Computed values

Formula  Space group  Case  Method  Result  experiment
GaN4Ti3  Pm-3m  -  DFT-r2SCAN  density 5.84 g/cm3; decomposition energy (negative if stable) 238 meV/atom; cohesive energy Ec 5.89 eV/atom; DOS at EF 0.41 per eV per atom  -
Bi10Se3  R-3m  wavelength: 633, thickness: 10  DFT-r2SCAN  mean interband contribution to Im ε between 800 and 2500 nm 38.3  -
Ag2Se2Sr  P-3m1  (10-11)-oriented surface  r²SCAN+rVV10  surface energy 0.44 J/m²  -
ScGaO3  Pna21  -  DFT-r2SCAN  bulk modulus 171 GPa  -
Au2Li6Zn  P-3m1  -  DFT-r2SCAN  density 6.15 g/cm3; cohesive energy Ec 2.32 eV/atom; DOS at EF 0.329 per eV per atom  -
Sc2TeO6  P321  -  r²SCANh  ΔHf -2.72 eV/atom  -
Ni4O12P3  P21/c  -  r²SCAN+U  density 4.24 g/cm3; decomposition energy (negative if stable) 53 meV/atom; DOS at EF 0.09 per eV per atom  -
PtScSr  P4/nmm  -  DFT-r2SCAN  magnetic moment 0.00 μ_B/atom  -
PdBe2  Fddd  -  DFT-r2SCAN  magnetic moment 0.00 μ_B/atom  -
AgBr6Rb2Sc  Fm-3m  -  DFT-r2SCAN  magnetic moment 0.00 μ_B/atom  -
DyGaO3  Pnma  -  DFT-r2SCAN  density 8.48 g/cm3; decomposition energy (negative if stable) 25 meV/atom  -
AuLi6  Cmcm  (221)-oriented surface  DFT-r2SCAN  vacuum work function 2.98 eV  -
Cu2MgSiSe2S2  C2  -  BSE on r²SCAN  S K-edge linear dichroism 0.26 Mb; redshift of the first sulfur K-edge peak from the conduction band onset by the Bethe-Salpeter equation -3.1 eV  -
B2BaS4  Cc  -  r²SCANh  ε(0) 8.7  -
As4BeSi2Zn  I-4  temperature: 300  DFT-HSE06  BTE-calculated κ_latt in the direction of easiest heat flow at 300 K (DFT-HSE06) 40.64 W m-1 K-1; directionally averaged lattice thermal conductivity κL of the isotopically pure crystal at 300 K from the HSE06 phonon BTE 41.37 W m-1 K-1; HSE06-BTE ratio of four-phonon to total scattering for heat-conducting modes at T = 300 K 8.7 %; phonon MFP at 50% of cumulative κL at 300 K from the HSE06 Boltzmann transport equation 441.5 nm; a-axis lattice thermal conductivity at 300 K (BTE, HSE06) 40.64 W m-1 K-1; HSE06 phonon thermal conductivity in the b direction at 300 K from Boltzmann transport theory 40.64 W m-1 K-1  -
KO8ScW2  P-3m1  -  G0W0 with the Bethe-Salpeter equation (from r²SCAN)  calculated optical energy gap from BSE on top of G0W0 5.23 eV; lowest direct excitonic transition energy from G₀W₀ and the Bethe–Salpeter equation 5.26 eV; calculated Eb of the optical-gap exciton 1.78 eV  -
Al2Co3Hf  P-3m1  (10-10)-oriented surface  DFT-r2SCAN  surface energy 2.57 J/m²  -
Li4IrO5  I4/m  -  DFT-r2SCAN  ΔHf -1.64 eV/atom  -
PrZnSbO  P4/nmm  -  DFT-HSE06  a-axis lattice thermal conductivity at 300 K (BTE, HSE06) 4.20 W m-1 K-1; HSE06 phonon thermal conductivity in the b direction at 300 K from Boltzmann transport theory 4.20 W m-1 K-1; HSE06 κph(300 K) along the crystallographic c axis from the Peierls–Boltzmann equation 1.87 W m-1 K-1; phonon MFP at 50% of cumulative κL at 300 K from the HSE06 Boltzmann transport equation 11.6 nm; directionally averaged lattice thermal conductivity κL of the isotopically pure crystal at 300 K from the HSE06 phonon BTE 3.44 W m-1 K-1; HSE06-BTE ratio of four-phonon to total scattering for heat-conducting modes at T = 300 K 10.1 %  -
baddeleyite-type NNbO  -  -  G0W0 with spin-orbit coupling  calculated Eg 2.55 eV  NNbO (P21/c): band gap 2.1 eV (film)
Mg7Au2In  I4/mmm  (103) surface  r²SCAN+rVV10  vacuum work function 3.52 eV  -
InO4Pa  I41/amd  -  DD-r²SCANH with spin-orbit coupling  calculated Eg 4.45 eV  -
La2O5Sn  C2/c  -  r²SCAN+rVV10  density 5.74 g/cm3; decomposition energy (negative if stable) 175 meV/atom; cohesive energy Ec 6.25 eV/atom  -
Rb2HgSnTe4  I-42m  temperature: 600, bands: hse06, carriers: electrons, doping: 19  AMSET without the carriers' screening of phonons (r²SCAN's bands fitted to HSE06's, with spin-orbit coupling)  AMSET-calculated electron mobility μe at 600 K 29 cm² V⁻¹ s⁻¹; AMSET electron mobility along the second-best axis at 600 K 28 cm² V⁻¹ s⁻¹; ratio of POP to total scattering rate for electrons in the pristine crystal at T = 600 K 98 %; intrinsic electron–polar-phonon scattering rate at 600 K 168.6 per ps; μn from AMSET at 600 K and 10¹⁹ electrons/cm³ 26 cm² V⁻¹ s⁻¹; electrical conductivity σ calculated with AMSET for 10¹⁹ cm⁻³ electron doping at 600 K 41 S/cm  -